First-principles data

| formula | symmetry | case | method | remark | result | experiment |
|---|---|---|---|---|---|---|
| orthorhombic Ti2W2CN | Imm2 | - | PET-OMAD-S (machine-learned potential) | - | volume 12.2 Å³/atom | - |
| In2Te3 | - | sheet | PBEsol+D3 | doubtful: it includes the strain energy of another functional's geometry | energy of formation -0.15 eV/atom | - |
| monoclinic TaNbMo2S8 | Pm | (1,1) superlattice | DFT (LDA) | doubtful: it includes the strain energy of another functional's geometry | energy of formation -1.25 eV/atom | - |
| Re3Ga | I4/mmm | - | DFT-PBEsol | - | density of states within about 0.4 eV of the Fermi level 0.986 states/eV per atom | - |
| rhombohedral KTlTeCl6 | R-3m | (2,2) superlattice | DFT-PBEsol | - | hole mass (harmonic mean over directions) 1.939 m_e | - |
| MoS2 | - | sheet, two layers, turned 180°, S over S | DFT (LDA) | - | ionization energy 5.90 eV | - |
| orthorhombic ZrSnS4 | Cmmm | - | DFT-PBEsol | - | density of states within about 0.4 eV of the Fermi level 0.122 states/eV per atom | - |
| monoclinic SnGeSeTe | Pm | - | r2SCAN+rVV10 | - | calculated band gap 0.58 eV | - |
| monoclinic CuNiInSb | Pm | (1,1) superlattice | DFT-PBE | - | density 8.444 g/cm³; mean distance to the nearest neighbour 2.610 Å; lattice constant a 5.329 Å; lattice constant b 4.038 Å; lattice constant c 6.560 Å; β of the conventional cell 90.32 ° | - |
| tetragonal ThNCl | P4/nmm | - | r2SCAN+SOC | - | volume 19.5 Å³/atom | - |
| monoclinic SnPbSi2CGe3 | Pm | (2,2) superlattice | MACE-MPA-0 (machine-learned potential) | - | energy of formation 0.30 eV/atom | - |
| CsVI3 | P63/mmc | - | DFT-r2SCAN | - | density 4.619 g/cm³; mean distance to the nearest neighbour 3.116 Å; lattice constant a 8.216 Å; lattice constant c 6.943 Å; mean distance from I to its 2 nearest neighbours 2.868 Å | a = 8.124, c = 6.774 Å (diffraction) |
| trigonal ZnMnS2 | P3m1 | - | DFT-PBE | - | volume 21.3 Å³/atom | - |
| cubic Y3GaC | Pm-3m | - | DFT (LDA) | - | energy of formation -0.51 eV/atom | - |
| rhombohedral InGaO3 | R3c | - | revPBE | doubtful: it includes the strain energy of another functional's geometry | energy of formation -1.50 eV/atom | - |
| triclinic In2MgZnSi2N6 | P1 | (1,1) superlattice | DFT-r2SCAN | - | density 5.321 g/cm³; mean distance to the nearest neighbour 1.851 Å; lattice constant a 5.147 Å; lattice constant b 5.670 Å; lattice constant c 5.670 Å; mean distance from Zn to its 4 nearest neighbours 2.066 Å | - |
| ZrSSe | - | sheet, two layers, turned 180°, S over Zr | DFT-r2SCAN | doubtful | ionization energy 6.15 eV | - |
| MoSSe | - | two-dimensional (2D) nanosheet, parallel-stacked bilayer, S on top of Se | HSEsol | doubtful | electron affinity 3.49 eV | - |
| BiSbS3 | - | sheet, two layers, parallel, S over Bi | DFT (LDA) | doubtful | ionization energy 5.98 eV | - |
| WSSe | - | two-dimensional (2D) nanosheet, parallel-stacked bilayer, S on top of W | PBE+D3(BJ) | doubtful | ionization energy 4.33 eV | - |
| orthorhombic Ti6AlInC2 | Pmma | (2,2) superlattice | DFT-r2SCAN | - | density of states within about 0.4 eV of the Fermi level 0.620 states/eV per atom | - |
| monoclinic AlGaP2O8 | C2 | (1,1) superlattice | MACE-MPA-0 (machine-learned potential) | - | volume 15.9 Å³/atom | - |
| monoclinic ordered Hf0.5Zr0.5O2 | Pc | - | vdW-DF-cx | - | mean electron mass 1.39 m_e | - |
| CrSe2 | - | two-dimensional (2D) nanosheet, bilayer, one layer rotated by 180°, Se directly above Cr | rVV10 | - | calculated band gap 0.00 eV | - |
| HfTiNbN3 | P3m1 | - | r2SCAN+rVV10 | - | energy of formation -1.74 eV/atom | - |
| orthorhombic Al2Ga2P3As | Amm2 | (1,1) superlattice | AM05 | doubtful: it includes the strain energy of another functional's geometry | energy of formation -0.44 eV/atom | - |
| hexagonal Mn2CuCoSn2 | P-6m2 | - | DFT-PBEsol | - | density of states within about 0.4 eV of the Fermi level 0.741 states/eV per atom; spin polarisation near the Fermi level -35.75 %; largest spin moment on one atom 3.146 μB | - |
| hexagonal ordered Mo0.5W0.5Re3 | P-6m2 | (1,1) superlattice | PET-OMAD-S (machine-learned potential) | - | energy of formation 0.11 eV/atom | - |
| hexagonal WAl5 | P6322 | - | DFT-PBE | - | density of states within about 0.4 eV of the Fermi level 0.174 states/eV per atom | - |
| ordered GaSe0.5S0.5 | - | two-dimensional (2D) nanosheet | HSEsol | doubtful | ionization energy 6.55 eV | - |
| CdInAlS4 | - | two-dimensional (2D) nanosheet, bilayer, one layer rotated by 180°, S directly above S | HSE06@PBE | doubtful | ionization energy 5.73 eV | - |
| orthorhombic TiNbCo2Pt2Al2 | Pmmm | (2,2) superlattice | MACE-MPA-0 (machine-learned potential) | - | volume 14.2 Å³/atom | - |